Experiment gives LaTaO4 (Cmc21) a = 3.935, b = 14.757, c = 5.633 Å (diffraction, on the paper's own axes). Calculations on orthorhombic lanthanum tantalate (uniaxial [100] strain of +1.5%) with r²SCAN yield a lattice parameter a of 4.015 angstrom, a b lattice parameter of 14.71 angstrom, a c lattice constant of 5.599 angstrom, a D_calc of 7.710 g/cm^3, a ⟨dNN⟩ of 2.026 angstrom and a minimum first-shell coordination distance d_min of Ta of 1.906 angstrom.
With r²SCAN, we obtain for PtTl2F6 [P-3m1] (uniaxial [1-100] strain of +1.5%) an average transverse strain of -0.551 %.
Calculations on Ta2Pt2AlIn [P-4m2] with GGA-PBEsol (remark: without LO-TO splitting) yield an ω_max(Γ) of 296 cm-1.
With BEEF-vdW, we obtain for VReFe4 [F-43m] (remark: doubtful) an enthalpy of formation of 0.03 eV atom⁻¹.
With LDA, we obtain for CaO4 [P2/m] an average volume per atom of 11.6 Å³ per atom.
Calculations on La4FeCuCo2Ge8 [Cm] (at 2.5 GPa) with HSEsol+SOC yield a density of states N(E) averaged over approximately EF ± 0.4 eV of 0.314 states/eV per atom.
With MACE-MPA-0 (machine-learned potential), we obtain for Ta3Sb4 [I4/mmm] an average volume per atom of 21.0 Å³ per atom.
With MACE-MPA-0 (machine-learned potential), we obtain for a sheet of ZnCl2 a mean 2D Young's modulus of 14.46 N/m.
With GGA-PBEsol, we obtain for Au2CoGeS4 [Pmn21] (spin polarisation off) an average volume per atom of 19.2 Å³ per atom.
Calculations on Pb5Se2I6 [C2/m] with r²SCAN+rVV10 yield a reciprocal of the direction-averaged inverse hole effective mass of 1.508 m_0.
Calculations on RuCoAg2Al6 [P3m1] with LDA yield a calculated energy band gap of 0.00 eV.
With WC, we obtain for Pt6AgAu [P4/mmm] ((001)-plane biaxial strain: -1.5%) a density of states N(E) averaged over approximately EF ± 0.2 eV of 0.952 states/eV per atom.
Calculations on HfZrB2 [P4/mmm] with PET-MAD-S 1.6 (machine-learned potential) (remark: without LO-TO splitting) yield an ω_max(Γ) of 476 cm-1.
Calculations on Sr3Ga2O6 [R-3c] with HSE yield a calculated smallest valence-to-conduction band gap at the same k-point of 3.959 eV.
Calculations on Sc3RuCo2Ga3 [P-62m] with SevenNet-l3i5 (machine-learned potential) yield a C44 of 25.05 GPa, a Poisson's ratio (Voigt–Reuss–Hill average) of 0.419, a longitudinal wave speed cL in a polycrystal of 4.943 km/s, a polycrystalline transverse sound velocity of 1.846 km/s and a Debye temperature from elastic constants of 248.9 K.
Calculations on AgSe2O5 [C2/c] (-4.5% biaxial strain in (001), no Poisson relaxation) with HSE06+D3(BJ) yield a calculated energy band gap of 0.00 eV.
Calculations on HfS2Br2 [C2/m] with PET-OMAD-S+D3(BJ) (machine-learned potential) yield an enthalpy of formation of -1.41 eV atom⁻¹.
Calculations on Ga3Al5N7As [R3m] with BEEF-vdW (remark: doubtful: it includes the strain energy of another functional's geometry) yield an enthalpy of formation of -0.75 eV atom⁻¹.
Calculations on ReSTe [F-43m] (+3% biaxial strain in the (111) plane) with revM06 (remark: doubtful: the step to a band edge, which was taken from another method's bands, may not hold here) yield a calculated energy band gap of 1.38 eV.
With SevenNet-0 (machine-learned potential), we obtain for Zr3Pd [Pm-3n] an arithmetic mean of the Voigt and Reuss shear moduli of 15.12 GPa, an E_VRH of 43.51 GPa, a C11 of 145.0 GPa, a C12 of 105.5 GPa, a C44 of 12.63 GPa and a Poisson's ratio (Voigt–Reuss–Hill average) of 0.439.
With r²SCAN, we obtain for Y2NiIn [P21/m] a density of states N(E) averaged over approximately EF ± 0.2 eV of 0.520 states/eV per atom.
Calculations on zircon scandium vanadate (uniaxial [001] strain of -2.4%) with r²SCANh yield an optical absorption threshold at 10 per micron of 4.867 eV, a reflectivity at 589 nm of 14.49 %, a real part of the complex refractive index at 589 nm of 2.229, an optical constant k at λ = 589 nm of 0.000, a real part of the complex refractive index at 193 nm of 2.543 and an optical constant k at λ = 193 nm of 0.939.
As measured, unstrained HfO2 (P21/c) has a volume of 11.53 Å³/atom (diffraction). Calculations on HfO2 [P42/nmc] (+0.8% uniaxial strain along [110]) with GGA-PBEsol yield an average volume per atom of 10.8 Å³ per atom.
Calculations on Mg6GeO8 [Fm-3m] (-1.6% biaxial strain in the (001) plane) with GGA-PBEsol yield an electron band mass of 0.36 m_0.